First-principles data

| formula | space group | observed | method | ΔE_f [eV atom⁻¹] |
|---|---|---|---|---|
| Ba2SrTi3O9 | #38 | - | MACE-MPA-0+D3(BJ) (machine-learned potential) | -3.34 |
| D0c Pt3Al | - | Pt3Al (P4/mbm): formation enthalpy -280 kJ/mol (quoted from the de Boer 1988 and Pretorius 1991 compilations) | DFT-PBEsol | -0.72 |
| Pb2SnS2Se | I4mm | - | r2SCAN+rVV10 | -0.62 |
| Cs2PNO6 | #6 | - | SevenNet-0 (machine-learned potential) | -1.57 |
| Sc3LuN | #221 | - | PET-OMat-S (machine-learned potential) | -0.56 |
| CuBiTe2 | P3m1 | CuBiTe2 (phase not stated): formation enthalpy -61.3 kJ/mol (298 K, EMF) | DFT-PBE | -0.01 |
| Ca2Hg3Sn | #166 | - | PBE+D3(BJ) | -0.41 |
| stishovite (SiO2) | P42/mnm | formation enthalpy -874.4 kJ/mol (stishovite, 298 K) | DFT-PBEsol | -2.78 |
| Ni3AgCuIn | #187 | - | PET-OMat-S (machine-learned potential) | 0.15 |
| Ba2AsVO6 | #123 | - | DFT-PBE | -2.23 |
| NaMoO2 | #166 | - | DFT-r2SCAN | -1.81 |
| PdAuSn8 | #21 | - | PET-OMat-S (machine-learned potential) | -0.17 |